Calculated properties

ordered PtS$_{0.25}$Se$_{0.25}$Te$_{1.5}$ (P3m1, #156) | rev-vdW-DF2 | calculated density 9.421 g cm⁻³ | ⟨d$_{NN}$⟩ 2.680 Å | a-axis lattice constant 3.791 Å | lattice parameter c 23.46 Å | mean distance between the platinum site and the 6 closest atoms 2.686 Å
SiPd (I-4m2, #119) | PBEsol | calculated density 7.353 g cm⁻³ | ⟨d$_{NN}$⟩ 2.480 Å | a-axis lattice constant 4.779 Å | lattice parameter c 2.659 Å | mean distance between the palladium site and the 6 closest atoms 2.540 Å; vs observed: SiPd (MnP type, Pnma): density 7.76 g/cm³
CoNi$_3$Si$_4$ (Pm, #6) | PBE | calculated density 5.954 g cm⁻³ | ⟨d$_{NN}$⟩ 2.278 Å | a-axis lattice constant 5.165 Å | unit-cell parameter b 3.295 Å | lattice parameter c 5.692 Å | ∠(a, c) of the conventional cell 90.17 °
IrAgCd4Al2 (R3m) | PBEsol | calculated density 8.722 g cm⁻³ | ⟨d$_{NN}$⟩ 2.687 Å | a-axis lattice constant 4.366 Å | lattice parameter c 27.81 Å | mean distance between the aluminum site and the 14 closest atoms 3.150 Å
YBiSc8Ga2N12 (C2/m, #12) | r2SCAN | calculated density 5.617 g cm⁻³ | ⟨d$_{NN}$⟩ 2.216 Å | a-axis lattice constant 9.167 Å | unit-cell parameter b 9.153 Å | lattice parameter c 7.175 Å | ∠(a, c) of the conventional cell 108.6 °
LiAlSn$_2$O$_6$ (R3, #146) | PBEsol | calculated density 5.751 g cm⁻³ | ⟨d$_{NN}$⟩ 1.967 Å | a-axis lattice constant 5.195 Å | lattice parameter c 13.61 Å | mean distance between the lithium site and the 3 closest atoms 2.027 Å
KFe$_2$S$_6$ (Fd-3m, #227) | PBE (remark: not the ground state) | calculated density 3.028 g cm⁻³ | ⟨d$_{NN}$⟩ 2.381 Å | a-axis lattice constant 11.46 Å | mean distance between the iron site and the 6 closest atoms 2.269 Å
InGeSbTe$_4$ (I-4m2, #119) | LDA | calculated density 6.593 g cm⁻³ | ⟨d$_{NN}$⟩ 2.932 Å | a-axis lattice constant 5.946 Å | lattice parameter c 11.68 Å | mean distance between the indium site and the 6 closest atoms 2.968 Å; vs observed: InGeSbTe4 (trigonal): density 6.4722 g/cm³ (X-ray density from lattice parameters)
TiSeN$_2$S (I-4m2, #119) | PBEsol | calculated density 4.416 g cm⁻³ | ⟨d$_{NN}$⟩ 2.068 Å | a-axis lattice constant 3.511 Å | lattice parameter c 11.40 Å | mean distance between the titanium site and the 4 closest atoms 1.955 Å
CdBi$_2$Sb$_2$Te$_7$ (P3m1, #156) | rev-vdW-DF2 | calculated density 7.051 g cm⁻³ | ⟨d$_{NN}$⟩ 3.062 Å | a-axis lattice constant 4.381 Å | lattice parameter c 23.62 Å | mean distance between the cadmium site and the 6 closest atoms 3.035 Å
Sc$_3$LaC (Pm-3m, #221) | LDA | calculated density 4.814 g cm⁻³ | ⟨d$_{NN}$⟩ 2.501 Å | a-axis lattice constant 4.619 Å | mean distance between the carbon site and the 6 closest atoms 2.310 Å
TiVSi$_4$ (F222, #22) | PBE | calculated density 4.349 g cm⁻³ | ⟨d$_{NN}$⟩ 2.502 Å | a-axis lattice constant 4.692 Å | unit-cell parameter b 8.125 Å | lattice parameter c 8.460 Å | mean distance between the vanadium site and the 10 closest atoms 2.635 Å
BiSbSe$_3$ (R3m, #160) | PBE+D3(BJ) | calculated density 6.939 g cm⁻³ | ⟨d$_{NN}$⟩ 2.865 Å | a-axis lattice constant 4.083 Å | lattice parameter c 28.22 Å | average Se-site bond length (first coordination sphere) 2.928 Å
Sn$_3$S$_4$Se$_2$ (C2/m, #12), C2/m atomic arrangement with 44% mixed pairs | PBE+D3(BJ) | calculated density 5.049 g cm⁻³ | ⟨d$_{NN}$⟩ 2.608 Å | a-axis lattice constant 13.41 Å | unit-cell parameter b 3.723 Å | lattice parameter c 8.711 Å | ∠(a, c) of the conventional cell 103.7 °
half-Heusler LaPtBi (F-43m, #216) | PBE | calculated density 10.66 g cm⁻³ | ⟨d$_{NN}$⟩ 3.017 Å | a-axis lattice constant 6.968 Å | mean distance between the lanthanum site and the 4 closest atoms 3.017 Å; vs observed: a = 6.867 Å
GeGaSbS$_4$ (R3m, #160) | rev-vdW-DF2 | calculated density 4.345 g cm⁻³ | ⟨d$_{NN}$⟩ 2.537 Å | a-axis lattice constant 3.723 Å | lattice parameter c 37.48 Å | mean distance between the gallium site and the 6 closest atoms 2.544 Å
Cd4Se3S (P-43m), +0.5% biaxial strain in the (001) plane | PBE | calculated density 5.156 g cm⁻³ | ⟨d$_{NN}$⟩ 2.627 Å | minimum first-shell distance around Se 2.680 Å | first-shell Se bond distance (max.) 2.681 Å | out-of-plane strain ε$_⊥$ for the (001) orientation -0.706 %
FePS$_3$ (C2/m, #12) | rev-vdW-DF2 (remark: not the ground state) | calculated density 3.233 g cm⁻³ | ⟨d$_{NN}$⟩ 2.120 Å | a-axis lattice constant 5.855 Å | unit-cell parameter b 10.30 Å | lattice parameter c 6.532 Å | ∠(a, c) of the conventional cell 107.3 °; vs observed: density 3.1 g/cm³ (X-ray density, X-ray diffraction), a = 5.943, b = 10.299, c = 6.716 Å (ambient monoclinic (HP 0), 300 K, synchrotron powder XRD, on the paper's own axes)
CdHgZnTe$_3$ (Imm2, #44) | LDA | calculated density 6.756 g cm⁻³ | ⟨d$_{NN}$⟩ 2.701 Å | a-axis lattice constant 4.447 Å | unit-cell parameter b 4.455 Å | lattice parameter c 18.89 Å | mean distance between the tellurium site and the 4 closest atoms 2.728 Å
Pt2CuPb (Fm-3m) | PBEsol | calculated density 16.83 g cm⁻³ | ⟨d$_{NN}$⟩ 2.767 Å | a-axis lattice constant 6.389 Å | mean distance between the lead site and the 8 closest atoms 2.767 Å
V$_6$FePt (Pm-3, #200) | PBEsol | calculated density 9.047 g cm⁻³ | ⟨d$_{NN}$⟩ 2.357 Å | a-axis lattice constant 4.675 Å | mean distance between the platinum site and the 12 closest atoms 2.628 Å
ScInAlN3 (P3m1), P3m1 order with 25% unlike pairs | r2SCAN | calculated density 5.888 g cm⁻³ | ⟨d$_{NN}$⟩ 2.180 Å | a-axis lattice constant 3.124 Å | lattice parameter c 30.53 Å
Ga$_6$PAs$_3$Sb$_2$ (P3m1, #156) | PBE | calculated density 6.086 g cm⁻³ | ⟨d$_{NN}$⟩ 2.664 Å | a-axis lattice constant 3.782 Å | lattice parameter c 20.21 Å | average Ga-site bond length (first coordination sphere) 2.742 Å
Sn$_4$C$_3$Ge (P3m1, #156) | rev-vdW-DF2 | calculated density 6.367 g cm⁻³ | ⟨d$_{NN}$⟩ 2.260 Å | a-axis lattice constant 3.711 Å | lattice parameter c 12.76 Å | average Sn-site bond length (first coordination sphere) 2.240 Å